Simulation summary

crystal, symmetry, system, observed, method, remark, computed smallest valence-to-conduction band gap at the same k-point [eV]
Sn2GeSi2, R-3m, "+1.6% biaxial strain in the (0001) plane, other dimensions held", -, HSE06, doubtful, 0.416
α-TeO2, -, +1.2% uniaxial deformation along [100], "unstrained TeO2 (alpha-TeO2 (paratellurite), P41212): smallest direct gap = 3.79 eV (powder, diffuse reflectance spectroscopy)", AM05, -, 2.967
rhombohedral Al4C3, R-3m, -1.5% uniaxial deformation along [1-100], -, HSE06, -, 2.876
half-Heusler NbRuSb, F-43m, "-3.6% biaxial strain in the (001) plane, other dimensions held", -, GGA-PBEsol, -, 1.285
LiYPtSn intermetallic, F-43m, -, -, B3LYP, -, 2.204
rubidium cadmium indium iodide (RbCdInI6), P312, -, -, HSE06, -, 2.714
rubidium potassium palladium carbide (RbKPdC2), P3m1, -, -, LDA, -, 1.466
Ti2IClBr4, Pm, same cell size and shape as Zr2IClBr4, -, HSE06+D3(BJ), -, 1.727
B3NP2, Imm2, +2.4% uniaxial deformation along [001], -, GW (G0W0@HSE06), -, 2.332
indium gallium phosphide (InGa2P3), P3m1, "(0001) in-plane biaxial strain of +1.6%, no out-of-plane cell relaxation", -, HSE06, -, 1.686
magnesium zinc telluride (MgZn3Te4), P-43m, -, "MgZn3Te4 (alloy, F-43m): band gap = 2.4 eV (UV-vis-NIR transmittance)", r2SCAN+D4, -, 1.937
Sb4Se4BrCl3, P3m1, -, -, evGW@r2SCAN, -, 1.617